Computed values

- La5 Sb8 Th3 in R$\bar{3}$m: r²SCAN+rVV10 atomic volume 33.6 Å3/atom
- CdGaSbTe in R3m: r²SCAN+rVV10 atomic volume 31.3 Å3/atom
- Cs2 Na1 O4 V1 in P2$_{1}$/m: r²SCAN+rVV10 atomic volume 18.9 Å3/atom [experiment: volume 20.14 Å³/atom (diffraction)]
- Cu2In2SiS6 in C2: r2SCAN atomic volume 21.4 Å3/atom
- In5 Rh2 in C2/m: rev-vdW-DF2 atomic volume 20.6 Å3/atom
- Hf3 O12 Sn4 Ti1 in Pm: HSE06 atomic volume 14.0 Å3/atom
- Sr3In2P4 in Pnnm: r²SCAN+rVV10 atomic volume 26.6 Å3/atom
- thorium digermanide (ThGe$_{2}$) in Cmcm: r2SCAN atomic volume 23.6 Å3/atom
- Cd2 Mg1 Te3 in Imm2: HSE06 atomic volume 34.8 Å3/atom
- Ag3 Fe1 O8 V2 in C2/c: r2SCAN atomic volume 12.8 Å3/atom [experiment: volume 12.84 Å³/atom (293 K, diffraction)]
- Ru1 Sn2 in I4/mcm: r²SCAN+rVV10 atomic volume 19.4 Å3/atom [experiment: volume 19.37 Å³/atom (diffraction)]
- C1 Re2 Si1 Th1 in Cmcm: r2SCAN atomic volume 16.2 Å3/atom
- In1 O4 Zn3 in I$\bar{4}$2m: r2SCAN atomic volume 13.1 Å3/atom
- spinel nickel orthogermanate: r²SCAN+U atomic volume 10.0 Å3/atom
- C1 Nb2 Si1 in P6$_{3}$/mmc: r2SCAN atomic volume 13.9 Å3/atom
- V2F7 in Imma: r2SCAN atomic volume 14.2 Å3/atom
- orthorhombic lanthanum dititanate in Cmc2$_{1}$: r2SCAN atomic volume 12.7 Å3/atom [experiment: La2Ti2O7 (P21): volume 12.65 Å³/atom (diffraction)]
- L12 Zr$_{3}$In: r2SCAN atomic volume 22.3 Å3/atom [experiment: volume 22.18 Å³/atom (diffraction)]
- Ga1 O6 Sm3 in Cmc2$_{1}$: r²SCAN+rVV10 atomic volume 14.1 Å3/atom [experiment: volume 14.28 Å³/atom (diffraction)]
- Ge1 In2 S1 in I$\bar{4}$2d: r²SCAN+rVV10 atomic volume 27.4 Å3/atom
- CsHg2Br5 in P21/m: r²SCAN+rVV10 atomic volume 33.7 Å3/atom [experiment: volume 35.19 Å³/atom (diffraction)]
- Cl1 La1 Te1 in P4/nmm: r2SCAN atomic volume 28.8 Å3/atom
- Cs1 I6 V2 in P$\bar{3}$1m: r2SCAN atomic volume 44.8 Å3/atom
- Ca2 Hg1 Tl1 in Fm$\bar{3}$m: r2SCAN atomic volume 27.6 Å3/atom
- gold monoiodide (AuI) in P4$_{2}$/ncm: r²SCAN+rVV10 atomic volume 31.9 Å3/atom [experiment: volume 32.48 Å³/atom (diffraction)]
- PdAl2 in Fm-3m: r2SCAN atomic volume 17.1 Å3/atom
- Sb2 Se5 Sn2 in P$\bar{3}$m1: r2SCAN atomic volume 27.9 Å3/atom
- Sc2SbS in R-3m: r²SCAN+rVV10 atomic volume 21.1 Å3/atom
- hafnium silicon telluride (HfSiTe) in P4/nmm: optB86b-vdW atomic volume 21.8 Å3/atom [experiment: volume 21.84 Å³/atom (diffraction)]
- ZrRh2Au in P4/mmm: r2SCAN atomic volume 16.0 Å3/atom
- B2 TiBe: r2SCAN atomic volume 12.6 Å3/atom
- Pr3AsSe2 in P-3m1: r2SCAN atomic volume 27.7 Å3/atom